Q: What does r2SCAN give for FeN2 (space group Pa-3, #205)?
A: The average volume per atom is 8 A^3/atom.

Task: estimate the r²SCAN+rVV10 result for P2Ru2S (space group Pnma, #62) (remark: the magnetic order is undecided).
Answer: largest atomic magnetic moment 0.36 μB, magnetization 0.00 T and absolute DOS spin polarization at EF 0.00 %

Task: estimate the r2SCAN result for Co6Ge2Mn3P (space group Cmcm, #63).
Answer: K0 192 GPa

Task: estimate the r²SCAN+U result for CoCrO5Zr (space group P-1, #2).
Answer: average volume per atom 10 A^3/atom

Q: What does r2SCAN give for BaInSi2Y3 (space group Pm, #6) (remark: the magnetic order is undecided)?
A: The magnetization M is 0.1 μB per atom.

Q: What does r²SCAN+U give for MnN2O6 (space group Pa-3, #205)?
A: The average volume per atom is 12 A^3/atom.
When MnN2O6 (Pa-3) is measured, the volume is 11.85 Å³/atom (diffraction).

Q: What does r2SCAN give for InMg3Sr (space group I4mm, #107)?
A: The magnetization M is 0.0 μB per atom.

Task: estimate the PBEsol+DMFT at 600 K with a fixed double counting, paramagnetic result for MnTa (space group Pm-3m, #221).
Answer: paramagnetic DMFT band gap 0.0 eV, DMFT mass enhancement 1/Z 1.17, DMFT-calculated electronic heat capacity coefficient per f.u. 1.3 mJ/(mol K²), maximum instantaneous local moment along a single axis (DMFT) 1.75 μB and maximum persistent local magnetic moment along one axis in the paramagnetic state (DMFT) 0.06 μB

Task: estimate the PBEsol result for Co2FeGa (space group Fm-3m, #225).
Answer: largest atomic magnetic moment 2.73 μB, magnetization 1.30 T, absolute DOS spin polarization at EF 62 % and ferromagnetic stabilization energy relative to the lowest competing magnetic order 133 meV per magnetic atom
In experiments on it, the saturation moment per atom is 1.292 μB.

Task: estimate the r²SCAN+rVV10 result for BBiCrPTe6 (space group P1, #1).
Answer: density ρ 5.83 g/cm^3, energy relative to competing phases 217 meV atom⁻¹, cohesion energy 3.18 eV per atom and DOS at the Fermi level 0.02 per eV per atom

Task: estimate the r²SCAN+U+rVV10 result for Br4Fe3O4Sb2 (space group Cmce, #64).
Answer: E(trial's own order) − E(lowest order found, collinear or not) 0.0 meV per magnetic atom, energy gain of noncollinear order at fixed geometry 0.0 meV per magnetic atom, stabilisation energy of non-collinear magnetic order with respect to the lowest-energy collinear order 0.0 meV per magnetic atom, energy gain of noncoplanar order over the lowest coplanar or collinear state 0.0 meV per magnetic atom, ΔE = E(FM) − E(lowest order, noncollinear included) 5 meV per magnetic atom and net magnetization μ₀M with unconstrained spin directions 0.00 T

Task: estimate the r²SCAN+U result for BaHfNi2O6 (space group Pm, #6).
Answer: density ρ 6.92 g/cm^3, energy relative to competing phases 253 meV atom⁻¹ and DOS at the Fermi level 0.09 per eV per atom

Task: estimate the r²SCAN+rVV10 result for Se5W (space group P2_1, #4).
Answer: ΔEf -0.3 eV per atom

Q: What does r2SCAN give for GeV7W2 (space group Cmmm, #65)?
A: The K0 is 215 GPa.

Task: estimate the r2SCAN result for As5Cr3EuTi (space group P6_3mc, #186).
Answer: magnetization M 1.0 μB per atom

Q: What does r²SCAN+U give for Be2O8P2V (space group P-3, #147)?
A: The G-modulus is 77 GPa and the Young's modulus of elasticity is 195 GPa.

Task: estimate the r2SCAN result for the Mo4O5(1 1 2) surface (space group I4_1/amd, #141).
Answer: surface formation energy 1.5 J m-2

Task: estimate the r²SCAN+rVV10 result for As2Cu2Zn (space group I4/mmm, #139).
Answer: average volume per atom 16 A^3/atom

Task: estimate the r²SCAN+rVV10 result for GaNbSbO5 (space group C2/c).
Answer: ΔEf -2.2 eV per atom

Q: What does r²SCAN+rVV10 give for HfCO4 (space group P-1)?
A: The magnetization M is 0.0 μB per atom.

Q: What does r²SCAN+rVV10 give for AuTaTe5W (space group P2/m, #10)?
A: The ΔEf is -0.2 eV per atom.

Q: What does r2SCAN give for AgLi2O4Si (space group Pc, #7)?
A: The magnetization M is 0.0 μB per atom.

Q: What does r2SCAN give for the AsFe4GeLa8N12P2Ti4(1 1 0) surface (space group Pmm2, #25)?
A: The surface formation energy is 1.4 J m-2.

Q: What does r²SCAN+U give for AuHfO5Ti (space group P-1, #2)?
A: The magnetization M is 0.0 μB per atom.